DFT results

Formula & Symmetry & Case & experiment & Theory & Result \\
\hline
YAl2N3 (yttrium aluminum nitride) & Cmc21 & - & - & DFT-r2SCAN & total (electronic + ionic) dielectric constant 13 \\
ScInTe2 (scandium indium telluride) & R-3m & - & - & DFT-r2SCAN & magnetic moment 0.0 μB per atom \\
Pt3TiO8 & P-1 & - & - & r²SCAN+U & V/N 13 A^3/atom \\
Zr12O23 (zirconium oxide) & P1 & gap: G0W0, wavelength: 230, thickness: 500 & - & r²SCAN with independent particles and G0W0's gap & spread in the absorption edge across light polarizations 0.12 eV; α(230 nm) 14.79 per μm; maximum theoretical power conversion efficiency (PCE) of a solar absorber layer 500 nm thick 9.6 %; independent-particle electronic dielectric constant 4.85 \\
Li-Sr-Bi compound LiSrBi & Pnma & (210)-oriented surface & - & r²SCAN+rVV10 & IP 4.0 eV \\
RbRh5S8 (rubidium rhodium sulfide) & C2/m & - & - & DFT-r2SCAN & compression modulus 77 GPa \\
ordered Ta0.25Nb0.75C & Cmmm & - & - & DFT-r2SCAN & compression modulus 319 GPa \\
Sr2BiCoTi2O9 & P-3m1 & - & - & the Bethe-Salpeter equation (on r²SCAN's bands) & Bethe-Salpeter binding energy Eb of the first singlet exciton 1.185 eV; energy spacing from the lowest singlet exciton (S1) to the first nondark one 1010 meV; singlet–triplet exchange splitting of the lowest exciton 667.9 meV \\
gadolinium pyrogermanate & P1 & - & - & DFT-HSE06 & calculated energy gap 5.2 eV \\
ordered Ga0.5Al0.5P & I-42d & carriers: holes & - & PBEsol, with HSE06's band energies & acoustic-phonon contribution to the hole resistivity, to the nearest 5% 20 %; HSE06 valence-band density-of-states mass 1.12 m_0 \\
Fe3RuS8 (iron ruthenium sulfide) & P2/m & temperature: 300 & - & Boltzmann equation in r²SCAN+rVV10 & κ_lat along the lowest-conductivity axis (T = 300 K, BTE, r²SCAN) 25.64 W m⁻¹ K⁻¹; ratio of maximum to minimum directional lattice thermal conductivity at 300 K from the Boltzmann transport equation with the r2SCAN functional 2.05 \\
Heusler Co2TiSn & Fm-3m & - & formation enthalpy -154 kJ/mol (powder, 298 K, high-temperature direct synthesis calorimetry) & DFT-r2SCAN & E_form -0.4 eV/atom \\